Simulation summary

GGA-PBEsol run on PbGeSeTe (R3m, no. 160) finished: D_calc = 7.400 g/cc, mean NN distance = 2.912 Å, unit cell dimension a = 4.226 Å, c-axis lattice parameter = 21.17 Å, mean bond length between the Pb site and its 3 nearest neighbours = 2.947 Å
r²SCAN run on intermetallic MgAg2Au (Fm-3m, no. 225) finished: D_calc = 10.39 g/cc, mean NN distance = 2.831 Å, unit cell dimension a = 6.537 Å, mean bond length between the Au site and its 8 nearest neighbours = 2.831 Å
GGA-PBEsol run on TbAs (Fm-3m) finished: D_calc = 8.131 g/cc, mean NN distance = 2.880 Å, unit cell dimension a = 5.759 Å, mean bond length between the Tb site and its 6 nearest neighbours = 2.880 Å; vs measured: a = 5.827 Å (NaCl type)
r²SCAN run on tantalum vanadium molybdenum oxide (TaVMoO8) (P1, no. 1), ordering with P1 symmetry, 100% of pairs unlike finished: D_calc = 5.121 g/cc, mean NN distance = 1.765 Å, unit cell dimension a = 5.445 Å, unit-cell parameter b = 5.446 Å, c-axis lattice parameter = 10.16 Å
GGA-PBEsol run on La2GeMoN4 (P-6m2, no. 187) finished: D_calc = 7.537 g/cc, mean NN distance = 2.325 Å, unit cell dimension a = 3.284 Å, c-axis lattice parameter = 11.85 Å, mean bond length between the Ge site and its 6 nearest neighbours = 2.436 Å
GGA-PBEsol run on intermetallic NbOs2 (Fd-3m, no. 227) finished: D_calc = 16.70 g/cc, mean NN distance = 2.700 Å, unit cell dimension a = 7.222 Å, mean bond length between the Os site and its 6 nearest neighbours = 2.553 Å
GGA-PBEsol run on Heusler AlFe2Mn (remark: not the ground state) finished: D_calc = 7.322 g/cc, mean NN distance = 2.425 Å, unit cell dimension a = 5.600 Å, mean bond length between the Mn site and its 8 nearest neighbours = 2.425 Å; vs measured: a = 5.847 Å (X-ray diffraction)
GGA-PBEsol run on scandium gallium aluminum nitride (ScGaAl6N8) (Pm, no. 6) finished: D_calc = 3.661 g/cc, mean NN distance = 1.904 Å, unit cell dimension a = 5.498 Å, unit-cell parameter b = 3.164 Å, c-axis lattice parameter = 10.13 Å, lattice angle β of the conventional cell = 90.14 degrees
rev-vdW-DF2 run on lead tin zinc selenide (PbSnZnSe3) (P3m1, no. 156) finished: D_calc = 6.944 g/cc, mean NN distance = 2.866 Å, unit cell dimension a = 4.121 Å, c-axis lattice parameter = 10.21 Å, mean bond length between the Se site and its 3 nearest neighbours = 2.820 Å
rev-vdW-DF2 run on chromium niobium selenide (CrNbSe4) (P-6m2, no. 187) (remark: doubtful) finished: D_calc = 6.407 g/cc, mean NN distance = 2.523 Å, unit cell dimension a = 3.348 Å, c-axis lattice parameter = 12.30 Å, mean bond length between the Cr site and its 6 nearest neighbours = 2.461 Å
GGA-PBE run on LuYTi2O6 (P4/mmm) finished: D_calc = 6.542 g/cc, mean NN distance = 2.092 Å, unit cell dimension a = 5.470 Å, c-axis lattice parameter = 3.866 Å, mean bond length between the Ti site and its 6 nearest neighbours = 1.934 Å
GGA-PBEsol run on Cd6S5Se (P-3m1, no. 164) finished: D_calc = 6.297 g/cc, mean NN distance = 2.710 Å, unit cell dimension a = 3.842 Å, c-axis lattice parameter = 18.85 Å, mean bond length between the Cd site and its 6 nearest neighbours = 2.718 Å
GGA-PBEsol run on Ni2GeSi (P2_1/m, no. 11) finished: D_calc = 7.239 g/cc, mean NN distance = 2.293 Å, unit cell dimension a = 5.227 Å, unit-cell parameter b = 3.382 Å, c-axis lattice parameter = 5.660 Å, lattice angle β of the conventional cell = 90.07 degrees
rev-vdW-DF2 run on alpha-GeSe (Pnma, no. 62) finished: D_calc = 5.336 g/cc, mean NN distance = 2.584 Å, unit cell dimension a = 11.07 Å, unit-cell parameter b = 3.897 Å, c-axis lattice parameter = 4.373 Å, minimum distance from Ge to any other atom = 2.584 Å; vs measured: density 5.6 g/cm³, a = 10.82, c = 4.403 Å (orthorhombic black-phosphorus-like, Pnma setting, X-ray diffraction, on the paper's own axes)
GGA-PBEsol run on PtTe (P63/mmc) finished: D_calc = 12.53 g/cc, mean NN distance = 2.788 Å, unit cell dimension a = 4.221 Å, c-axis lattice parameter = 5.545 Å, minimum distance from Pt to any other atom = 2.773 Å; vs measured: a = 4.14, c = 5.46 Å (NiAs type (B8))
GGA-PBEsol run on intermetallic CrFeCoCd (F-43m, no. 216) finished: D_calc = 8.504 g/cc, mean NN distance = 2.606 Å, unit cell dimension a = 6.019 Å, mean bond length between the Cd site and its 8 nearest neighbours = 2.606 Å
GGA-PBEsol run on yttrium gallium aluminum oxide (Y2GaAlO6) (R3, no. 146) finished: D_calc = 5.812 g/cc, mean NN distance = 1.967 Å, unit cell dimension a = 5.333 Å, c-axis lattice parameter = 12.89 Å, mean bond length between the Y site and its 6 nearest neighbours = 2.345 Å
GGA-PBEsol run on Co2Mg11 (I-43m) finished: D_calc = 2.594 g/cc, mean NN distance = 2.791 Å, unit cell dimension a = 9.954 Å, mean distance between the Mg site and its first-shell neighbors = 3.049 Å
GGA-PBEsol run on CoSrAsO2 (P4/mmm, no. 123) finished: D_calc = 5.779 g/cc, mean NN distance = 2.231 Å
GGA-PBEsol run on CSi7 (I-42m, no. 121) finished: D_calc = 2.537 g/cc, mean NN distance = 2.090 Å, unit cell dimension a = 5.169 Å, c-axis lattice parameter = 10.22 Å, mean bond length between the C site and its 4 nearest neighbours = 1.937 Å
GGA-PBE run on AlBAs2 (P3m1) finished: D_calc = 4.201 g/cc, mean NN distance = 2.220 Å, unit cell dimension a = 3.698 Å, c-axis lattice parameter = 12.53 Å, mean bond length between the Al site and its 4 nearest neighbours = 2.393 Å
GGA-PBEsol run on In2ZnSe2Te2 (C2, no. 5) finished: D_calc = 5.636 g/cc, mean NN distance = 2.569 Å, unit cell dimension a = 8.299 Å, unit-cell parameter b = 11.80 Å, c-axis lattice parameter = 5.936 Å, lattice angle β of the conventional cell = 134.1 degrees
GGA-PBEsol run on rutile TiO2 (P42/mnm) finished: D_calc = 4.281 g/cc, mean NN distance = 1.942 Å, unit cell dimension a = 4.591 Å, c-axis lattice parameter = 2.939 Å, mean bond length between the Ti site and its 6 nearest neighbours = 1.954 Å; vs measured: density 4260 kg/m³ (rutile, 298 K), a = 4.6, c = 2.94 Å (rutile type)
GGA-PBEsol run on intermetallic AuAg3 (R-3m, no. 166) finished: D_calc = 12.92 g/cc, mean NN distance = 2.860 Å, unit cell dimension a = 2.876 Å, c-axis lattice parameter = 28.01 Å, mean bond length between the Ag site and its 12 nearest neighbours = 2.869 Å
GGA-PBE run on intermetallic Pt2Hg3Sn (R3m, no. 160) finished: D_calc = 13.34 g/cc, mean NN distance = 2.781 Å, unit cell dimension a = 4.596 Å, c-axis lattice parameter = 22.67 Å, mean bond length between the Hg site and its 4 nearest neighbours = 2.844 Å
GGA-PBEsol run on intermetallic MgCo6Sn6 (P6/mmm, no. 191) finished: D_calc = 8.947 g/cc, mean NN distance = 2.615 Å, unit cell dimension a = 5.287 Å, c-axis lattice parameter = 8.358 Å, mean distance between the Sn site and its first-shell neighbors = 2.651 Å
GGA-PBE run on hcp Gd (P6_3/mmc, no. 194) finished: D_calc = 7.793 g/cc, mean NN distance = 3.594 Å, unit cell dimension a = 3.644 Å, c-axis lattice parameter = 5.828 Å, mean bond length between the Gd site and its 12 nearest neighbours = 3.619 Å; vs measured: density 7.901 g/cm³ (hcp), a = 3.636, c = 5.783 Å (α, hcp)
r²SCAN run on thiospinel Ti2CuS4, under biaxial strain of +2% in the (001) plane finished: D_calc = 3.777 g/cc, mean NN distance = 2.314 Å, minimum distance from Cu to its nearest neighbors = 2.263 Å, d_max from Cu to its first coordination shell = 2.263 Å, relative change in the (001) interplanar spacing = -2.182 %
DFT-LDA run on copper magnesium oxide (CuMgO2) (P-6m2, no. 187) finished: D_calc = 4.766 g/cc, mean NN distance = 1.989 Å, unit cell dimension a = 3.445 Å, c-axis lattice parameter = 4.063 Å
GGA-PBEsol run on InGaNAs (P3m1) finished: D_calc = 6.039 g/cc, mean NN distance = 2.131 Å, unit cell dimension a = 3.746 Å, c-axis lattice parameter = 6.188 Å, mean bond length between the N site and its 4 nearest neighbours = 2.170 Å
DFT-LDA run on zinc-blende InP (F-43m) finished: D_calc = 4.906 g/cc, mean NN distance = 2.521 Å, unit cell dimension a = 5.823 Å, mean bond length between the In site and its 4 nearest neighbours = 2.521 Å; vs measured: density 4787 kg/m³ (cubic -43m), a = 5.87 Å (cubic, single crystal)
GGA-PBEsol run on CsCl-type CuY finished: D_calc = 6.333 g/cc, mean NN distance = 2.961 Å, unit cell dimension a = 3.419 Å, mean bond length between the Cu site and its 8 nearest neighbours = 2.961 Å; vs measured: a = 3.476 Å (CsCl type, 298 K)